Task: estimate the PBEsol result for TiC [P6₃/mmc, hexagonal].
Answer: cell volume per atom 11 Å³/atom
In the lab, TiC (Fm-3m) shows a volume of 10.13 Å³/atom (diffraction).

Q: What does vdW-DF-C09 give for TaCo2Sn [Fm-3m]?
A: The formation energy is -0.1 eV/atom.

Task: estimate the PBE+D3(BJ) result for GaAlNSb [R3m, rhombohedral] (pressure: 2 GPa) (remark: doubtful: the k-mesh, or the interpolation on it, may be too coarse).
Answer: near-Fermi-level density of states (DOS, window half-width ≈ 0.2 eV) 0.237 states/eV per atom and average band velocity magnitude at EF 9.205 10⁵ m/s

Task: estimate the PBE+U result for Cs₃CrF₇ [P4/mbm, tetragonal].
Answer: a 8.647 Å and length of lattice vector c 6.266 Å
When it is measured, a = 8.39, c = 6.247 Å (K3SiF7 type).

Task: estimate the LDA result for ZnTiWO₆ [Cm, monoclinic] (+1% [100] uniaxial strain).
Answer: cell volume per atom 11 Å³/atom

Task: estimate the r2SCAN result for WMoC [Pnc2, orthorhombic].
Answer: longest W bond length in the first coordination shell 2.128 Å

Q: What does PBEsol give for PtNiSi [P6₃/mmc, hexagonal] (pressure: 10 GPa)?
A: The cell volume per atom is 12 Å³/atom.

Task: estimate the PBEsol result for B20 NiSi [P2₁3, cubic].
Answer: lowest optical phonon frequency at Γ (imaginary shown as negative) 118.5 cm-1